Calculated properties

H4CrNBr3 [P63] was studied in PBEsol, where its net spin moment equals 0.44 Bohr magnetons per atom. Within r²SCAN+rVV10, monoclinic Pd2Ge2TeSe [P21] is found to have a density of states within about 0.4 eV of the Fermi energy of 0.260 states/eV per atom. Within MACE-MPA-0 (machine-learned potential), Zr2MgN [Cmcm] (remark: without LO-TO splitting) is found to have a highest-frequency Γ mode without LO–TO splitting of 441 cm-1. Bi5SbS4Te5 [P3m1] was studied in rev-vdW-DF2, where its formation energy per atom equals -0.29 eV atom⁻¹. Within r²SCAN-L, tetragonal Ti3Mo4 [I4/mmm] is found to have a density of states within about 0.2 eV of the Fermi energy of 1.421 states/eV per atom. Within MACE-MPA-0 (machine-learned potential), trigonal AuNi2InSn4 [P-3m1] is found to have a Voigt–Reuss–Hill shear modulus of 29.96 GPa, a Hill-averaged Young's modulus of 79.28 GPa, a C11 of 111.6 GPa, a C12 of 55.16 GPa, a C13 of 52.74 GPa and a C33 of 129.7 GPa. trigonal Zr3Ti3CN2 [P31m] was studied in r²SCAN, where its V/N equals 14.7 Å³/atom. Within PBEsol, tetragonal Hf4MnCu [P4/mmm] (-1% axial strain in the [100] direction) is found to have a V/N of 17.6 Å³/atom. Within MS2, orthorhombic ZrTe3Se [Ama2] is found to have a density of states within about 0.2 eV of the Fermi energy of 0.201 states/eV per atom. Within r²SCAN, monoclinic GaAl3N3Sb [Cm] is found to have a density of states within about 0.2 eV of the Fermi energy of 0.268 states/eV per atom. tetragonal Ti3WAl2 [P4/mmm] was studied in revTPSS, where its density of states within about 0.2 eV of the Fermi energy equals 0.655 states/eV per atom. monoclinic Mg3LuAl2N3O3 [C2/m] was studied in HISS, where its V/N equals 9.7 Å³/atom. PtNi15 [P-6m2] was studied in r²SCAN, where its mass density equals 10.20 g/cm3, its average nearest-neighbor distance equals 2.465 Å, its a-axis lattice constant equals 4.961 Å, its c lattice constant equals 8.215 Å and its ⟨dNN⟩ (Ni site, 12-fold coordination) equals 2.491 Å. Within TPSS, Cu3Au-type TiPt3 (-0.5% axial strain in the [001] direction) is found to have a V/N of 15.1 Å³/atom. In the lab, unstrained TiPt3 (Pm-3m) shows a volume of 14.80 Å³/atom (diffraction). Within LDA, tetragonal CrPt4Ni3 [I4/mmm] (-1.2% axial strain in the [001] direction) is found to have a strain-induced change in total energy of 1.274 meV per atom and an applied uniaxial stress (σ > 0 for tension) of -2.511 GPa. tetragonal SrAg2F8 [I422] was studied in LC-ωPBE, where its calculated direct band gap equals 9.579 eV and its median optical excitation energy equals 17.91 eV. tetragonal Hg4ZnSeTe4 [I-4m2] (ε_biax = +2% in the (001) plane, all other strains zero) was studied in SOGGA, where its strain-induced change in total energy equals 7.359 meV per atom and its average in-plane stress (σxx + σyy)/2 (tensile > 0) equals 1.819 GPa. SrAsH [R3m] (+1.5% biaxial strain in the (0001) plane, other dimensions held) was studied in r²SCAN+rVV10, where its E_onset (α = 10 μm⁻¹) equals 2.192 eV, its R at 589 nm equals 29.17 %, its real part of the complex refractive index at 589 nm equals 3.322, its k (589 nm) equals 0.280, its real part of the complex refractive index at 193 nm equals 1.782 and its k (193 nm) equals 1.850. rutile SnO2 [P42/mnm] (+3% biaxial strain in the (100) plane) was studied in r²SCAN, where its directionally averaged hole effective mass (harmonic mean) equals 1.678 m₀, its strain-induced change in total energy equals 18.90 meV per atom and its average in-plane stress (σxx + σyy)/2 (tensile > 0) equals 8.240 GPa. cubic Ti7Te [Fm-3m] (under 3 GPa) was studied in PBEsol, where its V/N equals 16.4 Å³/atom. Within PBEsol, Ga3AlN4 [P3m1] (-0.8% uniaxial strain along [0001]) is found to have a directionally averaged hole effective mass (harmonic mean) of 0.670 m₀, a strain-induced change in total energy of 0.803 meV per atom and an applied uniaxial stress (σ > 0 for tension) of -2.761 GPa. rhombohedral BaZnGe2O6 [R-3] was studied in PBEsol, where its bulk modulus B equals 108 GPa. rhombohedral Sc4AuCu2Ga [R-3m] was studied in HSE06, where its C33 equals 185.8 GPa, its C44 equals 43.48 GPa, its ν_VRH equals 0.284, its polycrystalline longitudinal sound velocity equals 4.938 km s⁻¹, its transverse elastic wave velocity in the polycrystal equals 2.713 km s⁻¹ and its ΘD (elastic) equals 341.3 K. Within optPBE-vdW, monoclinic AsCl5 [P21/c] is found to have an average electron effective mass of 1.08 m₀. hexagonal Ta2GaSi [P63/mmc] was studied in SOGGA, where its formation energy per atom equals -0.08 eV atom⁻¹. Within PBEsol, orthorhombic FePtCu [Imm2] (moments aligned in the same direction) is found to have a density of states within about 0.4 eV of the Fermi energy of 0.631 states/eV per atom, a spin polarisation in the vicinity of the Fermi level of -44.95 % and a largest atomic spin magnetic moment of 2.842 Bohr magnetons. trigonal Zr3S4Te2 [P3m1] (under 4.5 GPa) was studied in r²SCAN, where its calculated Eg equals 0.00 eV. Within TASK, SrCaPd2O6 [Amm2] (-0.8% uniaxial strain along [010]) (remark: doubtful) is found to have an average electron effective mass of 1.66 m₀. Within r²SCAN, monoclinic Sn2PN3 [P21] (remark: doubtful: the gap is so narrow that the bands may be crossed or inverted) is found to have a calculated direct band gap of 0.629 eV. Within PET-OMAD-S (machine-learned potential), Ga2Al2BAs5 [R3m] is found to have a formation energy per atom of -0.17 eV atom⁻¹. Within r²SCAN, cubic SnPo [F-43m] is found to have a formation energy per atom of 0.13 eV atom⁻¹. Within HSE06+D3, trigonal Zr2SnS6 [P-3m1] is found to have a V/N of 23.3 Å³/atom.